Calculated properties

1. Fe2NiRb4O6 in C2/m: r2SCAN magnetic moment 0.46 μB per atom
2. NiSc3O6 in Cmc2_1: PBE+U magnetic moment 0.30 μB per atom
3. ZnCuO2 in Pmc2_1: rSCAN magnetic moment 0.25 μB per atom
4. Al2BiTiO6 in R32: PBE magnetic moment 0.10 μB per atom
5. γ′-AlNi3, P = 12 GPa: PBEsol magnetic moment 0.16 μB per atom [experiment: AlNi3 (Pm-3m) at ambient pressure: net moment = 0.0563 μB/atom (at a low temperature)]
6. Cr5Sr6O15 in C2: PBE+U magnetic moment 0.46 μB per atom
7. Zr2CoCu2F14 in C2/m: r2SCAN magnetic moment 0.16 μB per atom
8. Bi4MnScCa2 in P-4m2: r2SCAN magnetic moment 0.49 μB per atom
9. V4BaP4 in Cmce: PBE magnetic moment 0.00 μB per atom
10. MoCrC2 in P4/mmm: optB88-vdW magnetic moment 0.48 μB per atom
11. V5YK2O15 in Cmmm: PBE+U magnetic moment 0.00 μB per atom
12. MgCo3Al8O16 in P-4m2: PBE+U magnetic moment 0.11 μB per atom